r²SCAN+U predicts that monoclinic CuO [C2/c] has a modulus of rigidity (G) of 29 GPa and a Young's modulus of 79 GPa. In experiments on it, the shear modulus is 47 GPa (polycrystal, measured elastic data extrapolated to full density) and the Young's modulus is 125 GPa (polycrystal, measured elastic data extrapolated to full density). GGA-PBEsol predicts that WSi2 [C222] has a modulus of rigidity (G) of 187 GPa and a Young's modulus of 442 GPa. As measured, WSi2 (I4/mmm) has a shear modulus of 204 GPa and a Young's modulus of 468 GPa. r²SCAN+rVV10 predicts that K2NaGaH2F4 [I4/mmm, No. 139] has a modulus of rigidity (G) of 26 GPa and a Young's modulus of 66 GPa. r²SCAN gives NaMgBrCl2 [Pnma, No. 62] a modulus of rigidity (G) of 18 GPa and a Young's modulus of 47 GPa.